Experimentally, unstrained CdS (sphalerite, F-43m) has a band gap of 2.42 eV (298 K). Calculations on zinc-blende cadmium sulfide (ε = +2% along [001], all other strain components zero) with GGA-PBEsol yield a theoretical band gap of 0.95 eV.

In experiments on Si0.5Ge0.5 (alloy, amorphous), the optical gap is 1.43 eV (film, hydrogenated a-Si,Ge:H, about 50 at.% Ge, magnetron sputtered, Tauc plot). Calculations on SiGe (Imm2) with GGA-PBE yield a theoretical band gap of 0.48 eV.

With GGA-PBEsol, we obtain for calcium manganese oxide (Ca3MnO4) (P4/mmm) (remark: not the ground state) a theoretical band gap of 0.30 eV.

Calculations on K3Cl2Br (P-3m1) (+2% biaxial strain in the (0001) plane) with PBE0 yield a theoretical band gap of 6.53 eV.

Calculations on V2WMoS8 (Pmm2) with optB88-vdW yield a theoretical band gap of 0.00 eV.

Calculations on lanthanum bismuth aluminum oxide (LaBiAl2O6) (P4_2/mcm) with HSE yield a theoretical band gap of 3.97 eV.

With GGA-PBEsol, we obtain for intermetallic MoAl (R-3m) a theoretical band gap of 0.00 eV.

Experiment gives AlN (P63mc) a band gap of 6.02 eV (298 K, direct). With HSE, we obtain for wurtzite aluminum nitride (P6_3mc) a theoretical band gap of 5.40 eV.

Calculations on intermetallic Ru5Rh (Pmm2) with optB88-vdW yield a theoretical band gap of 0.00 eV.

Measurements on In0.75Ga0.25P (P63mc) find a band gap of 1.6 eV (nanostructure, 10 K, photoluminescence assigned to band-to-band emission). With PBE0@PBE, we obtain for ordered In0.75Ga0.25P (P-43m) (under uniaxial strain of -1% in the [111] direction) a theoretical band gap of 2.29 eV.

With r²SCAN, we obtain for a sheet of HfZrSe2Te2 a theoretical band gap of 0.00 eV.

As measured, unstrained CdSe (zincblende, F-43m) has a band gap of 1.7 eV (300 K). With HSE06@PBE, we obtain for CdSe (F-43m) (on the lattice of CdS) a theoretical band gap of 1.70 eV.

Calculations on SnSi4 (Cm) (+1% biaxial strain in the (010) plane, other dimensions held) with HSE06@PBE (remark: doubtful: the k-points may have missed a band edge, or a crossing of bands) yield a theoretical band gap of 0.79 eV.

With GGA-PBEsol, we obtain for GeTeO4 (Cmmm) a theoretical band gap of 0.42 eV.

Calculations on Mo4S3Te5 (Pm) with r²SCAN+D3(BJ) yield a theoretical band gap of 0.00 eV.

Calculations on hafnium tin sulfide (HfSnS4) (P-3m1) with HSE06@PBE yield a theoretical band gap of 1.81 eV.

With PBEsol0, we obtain for ordered AlP0.5As0.5 (P3m1) (in the unit cell of Ga2PAs) a theoretical band gap of 2.55 eV.

Calculations on ordered Sn0.5Si0.5O2 (Cmmm) (-1.5% biaxial strain parallel to (010)) with PBE0@PBE yield a theoretical band gap of 5.17 eV.

In the lab, PbHfO3 (perovskite, Pbam) shows a band gap of 3.4 eV (optical measurement). With HSE, we obtain for lead hafnate (P4mm) a theoretical band gap of 3.24 eV.

Calculations on lutetium fluoride (P-3m1) with HSE06@PBE yield a theoretical band gap of 9.91 eV.

Experimentally, unstrained HgGa2S4 (I-4) has a band gap of 2.84 eV (300 K, same data interpreted as direct gap, unpolarized, optical measurements). With GW (G0W0@PBE), we obtain for HgGa2S4 (I-4) (on the lattice of HgGa2Se4) a theoretical band gap of 2.14 eV.

As measured, HgTe (phase not stated) has a band gap of 0.0 eV (zero-gap material). Calculations on HgTe (P3221) with LDA+SOC yield a theoretical band gap of 0.26 eV.

Calculations on bismuth antimonide (F-43m) with GGA-PBEsol yield a theoretical band gap of 0.00 eV.

Calculations on intermetallic TiPdAl2 (Fm-3m) (at a pressure of 4.5 GPa) with GGA-PBE yield a theoretical band gap of 0.00 eV.